Q: What does GGA-PBE give for MgZn3O4 (space group P3m1, trigonal) ((10-10)-plane biaxial strain: -1.5%)?
A: The lattice constant a is 3.319 Å, the lattice constant c is 20.73 Å, the density is 4.853 g/cm³, the mean distance to the nearest neighbour is 1.990 Å, the shortest distance from O to its first shell of neighbours is 1.976 Å and the longest distance from O to its first shell of neighbours is 2.009 Å.

Q: What does GGA-PBE give for TiMn4Al8 (space group I4/mmm, tetragonal) (sheared by +2.25% between the [110] and [001] axes)?
A: The computed band gap is 0.00 eV.

Q: What does GGA-PBE give for CdZnTe2 (space group R3m, rhombohedral) ((0001)-plane biaxial strain: -2.25%) (remark: doubtful: it includes the strain energy of another functional's geometry)?
A: The energy relative to the unstrained cell is 31.44 meV/atom.

Task: estimate the SevenNet-0 (machine-learned potential) result for ZrW2MoN4 (space group P2/m).
Answer: lowest optical phonon at the zone centre (negative if imaginary) -103.2 cm⁻¹

Q: What does GGA-PBE give for α-sodium disulfide (space group P-62m, hexagonal)?
A: The lattice constant a is 7.671 Å, the lattice constant c is 5.383 Å, the density is 1.999 g/cm³, the mean distance to the nearest neighbour is 2.523 Å, the shortest distance from Na to its first shell of neighbours is 2.860 Å and the longest distance from Na to its first shell of neighbours is 2.954 Å.
In experiments on it, a = 7.629, c = 5.394 Å (α, Na2O2 type, X-ray diffraction) and the density is 2.01 g/cm³ (α, Na2O2 type).

Task: estimate the GGA-PBEsol result for TiPtNi2Si4 (space group Pm).
Answer: volume 13.6 Å³ per atom

Q: What does GGA-PBE give for half-Heusler titanium cobalt antimonide (space group F-43m, cubic) ((111)-plane biaxial strain: -3%)?
A: The volume is 16.7 Å³ per atom.

Q: What does PET-MAD-S 1.6 (machine-learned potential) give for Hf3GeSi2N8 (space group Pm, monoclinic)?
A: The volume is 13.8 Å³ per atom.

Task: estimate the PET-OMat-S (machine-learned potential) result for Ti3SeS2 (space group P-6m2, hexagonal).
Answer: volume 15.7 Å³ per atom

Q: What does GGA-PBEsol give for weberite-type Y3TaO7 (space group C2221, orthorhombic) (ε_biax = +3% in the (001) plane, all other strains zero)?
A: The electron effective mass is 1.11 electron masses.

Task: estimate the PBE+U result for FeCoSb2O8 (space group Imm2, orthorhombic).
Answer: lattice constant a 6.583 Å, lattice constant b 6.605 Å and lattice constant c 6.239 Å

Task: estimate the revTPSS result for In2O3 (space group Fdd2).
Answer: computed smallest direct gap 0.512 eV
Measurements on In2O3 (cubic bixbyite, Ia-3) find a band gap of 2.9 eV.